With GGA-PBEsol, we obtain for RuPtGaGe in F-43m (remark: without LO-TO splitting) a highest zone-center phonon of 190 cm-1.
With r²SCAN, we obtain for KAg2Cu3P2 in R-3m (remark: without LO-TO splitting) a highest zone-center phonon of 385 cm-1.
Calculations on Cd3SnSe4 in I-42m (+1% uniaxial strain along [100]) with MACE-MPA-0 (machine-learned potential) (remark: without LO-TO splitting) yield a highest zone-center phonon of 152 cm-1.
Calculations on Mg5S4Se in R3m with SevenNet-l3i5 (machine-learned potential) (remark: without LO-TO splitting) yield a highest zone-center phonon of 392 cm-1.
Experiment gives unstrained Cs2AgBiCl6 (Fm-3m) a highest zone-centre phonon of 280 cm⁻¹ (single crystal, Raman spectroscopy at 532 nm). Calculations on caesium silver bismuth chloride double perovskite (-2.4% biaxial strain in the (001) plane, other dimensions held) with r²SCAN+D3(BJ)-ATM (remark: without LO-TO splitting) yield a highest zone-center phonon of 306 cm-1.
With GGA-PBEsol, we obtain for PtRh in P-6m2 (remark: without LO-TO splitting) a highest zone-center phonon of 219 cm-1.
Calculations on Ti3Se2S4 in C2/m (at 4 GPa) with r²SCAN+D3(BJ) (remark: without LO-TO splitting) yield a highest zone-center phonon of 389 cm-1.
Calculations on Ti5Co in P4/mmm with GGA-PBEsol (remark: without LO-TO splitting) yield a highest zone-center phonon of 296 cm-1.
Calculations on Ag4Se3 in I4_1/amd with GGA-PBEsol (remark: without LO-TO splitting) yield a highest zone-center phonon of 256 cm-1.
Calculations on LiLa2AuO2Te2 in P-4m2 (+0.75% biaxial strain in the (001) plane) with r²SCAN+D3(BJ) (remark: without LO-TO splitting) yield a highest zone-center phonon of 408 cm-1.
Calculations on YNbAl4 in F-43m with r²SCAN (remark: without LO-TO splitting) yield a highest zone-center phonon of 474 cm-1.
With r²SCAN, we obtain for ZnSnAs2 (zinc tin diarsenide) in P-4m2 (remark: without LO-TO splitting) a highest zone-center phonon of 234 cm-1.
Calculations on ordered CaS0.75Se0.25 in P4/mmm (at 1 GPa) with r²SCAN (remark: without LO-TO splitting) yield a highest zone-center phonon of 290 cm-1.
With GGA-PBEsol, we obtain for In3SbTe2 (indium antimony telluride) in Immm (at 0.5 GPa) (remark: without LO-TO splitting) a highest zone-center phonon of 132 cm-1.
With r²SCAN+rVV10, we obtain for TiZrSSe3 in P3m1 (remark: without LO-TO splitting) a highest zone-center phonon of 336 cm-1.
Calculations on Ni2CuIn3 in P-3m1 with HSE (remark: without LO-TO splitting) yield a highest zone-center phonon of 177 cm-1.
Calculations on L12 HfPt3 with BEEF-vdW (remark: without LO-TO splitting) yield a highest zone-center phonon of 158 cm-1.
With HSE, we obtain for TaNi in P4/mmm (remark: without LO-TO splitting) a highest zone-center phonon of 218 cm-1.
With PET-MAD-S 1.6 (machine-learned potential), we obtain for In3Ga3P4Sb2 in P3m1 (remark: without LO-TO splitting) a highest zone-center phonon of 359 cm-1.
Calculations on Cu3Au-type PtCu3 (+2% uniaxial strain along [110]) with MEAM (force field) (remark: without LO-TO splitting) yield a highest zone-center phonon of 201 cm-1.
With GGA-PBEsol, we obtain for MgAuZn2 in P4/mmm (remark: without LO-TO splitting) a highest zone-center phonon of 267 cm-1.
Calculations on ReMo2Se2Te4 in P-6m2 with r²SCAN+rVV10 (remark: without LO-TO splitting) yield a highest zone-center phonon of 295 cm-1.
Calculations on ordered BeSn0.5Ge0.5BiAs in C2 with r²SCAN (remark: without LO-TO splitting) yield a highest zone-center phonon of 482 cm-1.
Calculations on ordered Hg0.5Mg0.5Se in Pmc2_1 with GGA-PBEsol (remark: without LO-TO splitting) yield a highest zone-center phonon of 278 cm-1.